Simulation summary

According to vdW-DF-cx, Zr6CuBi2 (space group P-62m) has a lowest optical phonon at the zone centre (negative if imaginary) of 75.69 cm⁻¹.
According to WC, Cu2AlGaSSe3 (space group P1) (remark: doubtful: it includes the strain energy of another functional's geometry) has a formation energy of -0.57 eV/atom.
At the DFT (PBEsol) level, CaSnTeO6 (space group P312) shows a mean electron effective mass of 0.41 m_e.
According to SevenNet-0 (machine-learned potential), NbSn2 (space group Fddd) has a formation energy of -0.17 eV/atom.
According to rVV10, C14H8AuBi6O2 (space group P-1) (pressurized to 3 GPa) has a volume of 13.6 Å³/atom.
At the HISS level, Ni2In-type MnNiSi (pressurized to 3 GPa) shows a net magnetic moment of 1.35 μB/atom. Experimentally, MnNiSi (orthorhombic Co2P type, Pnma) at ambient pressure has a saturation moment per atom of 0.837 μB (powder, Faraday method).
At the optB88-vdW level, Au3AsSeS2 (space group Cm) shows a formation energy of -0.01 eV/atom.
According to DFT (r2SCAN), InGaAl2N4 (space group C2/m) has a hole mass (harmonic mean over directions) of 0.861 m_e.
At the MACE-MPA-0 (machine-learned potential) level, Ge3Si3C8 (space group R3m) shows a bulk modulus of 199 GPa.
At the DFT-LDA level, WMn2AlB4 (space group Pmmm) shows a density of states within about 0.2 eV of the Fermi level of 0.522 states/eV per atom, a spin polarisation near the Fermi level of 24.47 % and a largest spin moment on one atom of 0.988 μB.
According to SevenNet-l3i5 (machine-learned potential), Y4RuNi3 (space group I4/mmm) (I4/mmm order with 50% unlike pairs) has a transverse speed of sound in a polycrystal of 1.899 km/s and an elastic Debye temperature of 236.0 K.
According to TM, Zr3PtPdNiAl3 (space group P-62c) has a density of states within about 0.4 eV of the Fermi level of 0.486 states/eV per atom.
At the N12-SX level, V2Pt2Se7Te (space group P3m1) (spin-unpolarized) shows a calculated band gap of 0.00 eV.
At the DFT (PBEsol) level, Sr2CdO2I2 (space group C2/m) (constrained to the Sr2ZnO2I2 lattice) shows a bulk modulus of 44 GPa.
At the hybrid DFT (HSE06) level, ErAuZn4 (space group F-43m) shows a net magnetic moment of 0.53 μB/atom.
At the DFT (r2SCAN) level, Fe5Sn (space group Cmmm) shows a formation energy of 0.09 eV/atom.
At the DFT (r2SCAN) level, Ta2Co7 (space group C2/m) (constrained to the Hf2Co7 lattice) shows a mean distance to the nearest neighbour of 2.398 Å and a mean distance from the Ta site to its 16 nearest neighbours of 2.857 Å.
According to PET-OMat-S (machine-learned potential), NaCa3Ta4N8 (space group R-3m) (+1.5% uniaxial strain along [11-20]) has a volume of 12.2 Å³/atom.
According to vdW-DF2, MgInVCl6 (space group P312) has a net magnetic moment of 0.22 μB/atom.
According to HSE06+D3, Ge2S3H2 (space group R-3) (+1.5% biaxial strain in the (0001) plane) has a calculated band gap of 3.73 eV.
At the DFT (PBEsol) level, CsAu (space group Pm-3m) (pressurized to 4 GPa) shows a lattice constant a of 3.942 Å, a density of 8.943 g/cm³, a mean distance to the nearest neighbour of 3.414 Å, a shortest distance from Cs to its first shell of neighbours of 3.414 Å, a longest distance from Cs to its first shell of neighbours of 3.414 Å and a change in volume of -15.52 %. In experiments on CsAu (CsCl type, Pm-3m) at ambient pressure, the density is 7.065 g/cm³. In experiments on CsAu (Pm-3m) at ambient pressure, a = 4.258 Å (293 K, diffraction).
According to DFT (PBEsol), RuPt4NiAl4 (space group Amm2) has a lowest optical phonon at the zone centre (negative if imaginary) of 48.51 cm⁻¹.
According to DFT (PBEsol), YRu3Si2 (space group P6/mmm) ((10-10) biaxial strain, ε = +2%) has a density of states within about 0.2 eV of the Fermi level of 0.971 states/eV per atom, an energy relative to the unstrained cell of 12.18 meV/atom and a mean in-plane stress, positive in tension of 5.976 GPa.
At the DFT (r2SCAN) level, Ti2VIr2CoAl2 (space group I-4) shows a volume of 14.0 Å³/atom.
At the DFT-LDA level, cyclohexasulfur (S) (pressurized to 0.5 GPa) shows a lowest optical phonon at the zone centre (negative if imaginary) of 144.6 cm⁻¹.
At the r2SCAN+D3(BJ)-ATM level, SrPdS2O (space group Cmcm) shows a formation energy of -1.20 eV/atom.
According to optB88-vdW, Tl4MnSnF12 (space group R-3m) has a hole mass (harmonic mean over directions) of 2.230 m_e and a largest spin moment on one atom of 2.638 μB.
According to DFT (r2SCAN), Ti4C2PSe (space group P-6m2) has a volume of 13.0 Å³/atom.
At the rev-vdW-DF2 level, TaOBr2I (space group C2/m) shows a mean distance from the Ta site to its 2 nearest neighbours of 1.934 Å.
At the MGGAC level, UCoP2 (space group P4/nmm) shows a calculated band gap of 0.00 eV.
At the PET-OMAD-S (machine-learned potential) level, Mg2InSbO6 (space group R3) shows a volume of 11.3 Å³/atom.
At the r2SCAN+D3(BJ)-ATM level, C3H7NO2Se (space group P212121) shows a mean electron effective mass of 1.94 m_e.